Calculated properties

Compound & Symmetry & System & Theory & Calculated energy gap [eV] & lab value \\
\hline
ZrAu3 intermetallic & Pmmn & (100)-oriented surface, 12.0 Å thick layer & HISS+SOC & 0.00 & - \\
CdZn4S3Te2 & Imm2 & - & HSE06 & 1.56 & - \\
titanium iridium silicide Ti2IrSi2 & P4/mbm & (100)-oriented surface, 12.2 Å thick layer & HSE06 & 0.00 & - \\
Ta8Nb3 intermetallic & C2/m & - & HISS & 0.00 & - \\
tantalum cobalt silicide Ta4CoSi & I422 & (100)-oriented surface, 12.2 Å thick layer & HSE06 & 0.00 & - \\
rubidium gadolinium oxide RbGdO2 & R-3m & - & r2SCAN & 3.46 & - \\
SnNbS2Se2 & C2/m & isolated sheet, N = 2 layers & HSE06+D3(BJ) & 0.00 & - \\
hafnium niobium molybdenum carbide HfNb2MoC4 & C2/m & (010)-oriented surface, 6.3 Å thick layer & HSE06 & 0.00 & - \\
Pt4Zr4Si3Ge & Pm & - & HSE06 & 0.00 & - \\
PdAuIn2 intermetallic & - & (110) thin film, roughly 12 Å in thickness, outermost In sites occupied by Sb & HISS & 0.00 & - \\
FrAsH & C2/m & - & PBEsol & 0.25 & - \\
Hf2NiCu3Ga2 & P3m1 & (11-20) surface, 4.1 Å film & HSE06 & 0.00 & - \\
hexagonal molybdenum disilicide & - & - & HSE06 & 0.56 & - \\
4H hexagonal silver & - & (10-11)-oriented surface, 9.0 Å thick layer & HSE06 & 0.00 & bulk Ag (Fm-3m): band gap = 0 eV (a metal, no gap) \\
hafnium nitride Hf5N4 & I4/m & (100)-oriented surface, 10.6 Å thick layer & HSEsol & 0.00 & - \\
Ta5Nb4Pd & P4/mmm & (110) surface, 9.3 Å film & HSE06 & 0.00 & - \\
Sb6SSe3Te5 & Cm & - & HISS & 0.59 & - \\
Au5Cu3 intermetallic & P4/mmm & (110)-oriented surface, 10.0 Å thick layer & HSE06 & 0.00 & - \\
RuPt4Pd intermetallic & P4/mmm & - & PBEsol+DMFT & 0.00 & - \\
cadmium zinc sulfide CdZn4S5 & Imm2 & - & HISS & 3.42 & CdZn4S5 (alloy, F-43m): band gap = 3.25 eV (film, 190 nm, optical absorption) \\
TiPdZn2 intermetallic & F-43m & (110)-oriented surface, 4.3 Å thick layer & PBEsol & 0.00 & - \\
AgNiO2 (silver nickelate) & - & (001) thin film, ≈7-Å-thick layer with the outermost Ag substituted by Cu, indices in the ordered crystal's lattice basis & HSE06 & 0.00 & - \\
lanthanum platinum selenide La2PtSe & P6_3/mmc & (11-20)-oriented surface, 4.1 Å thick layer & r2SCAN & 0.15 & - \\
RhLiTlKF6 & F-43m & - & QSGW & 6.63 & - \\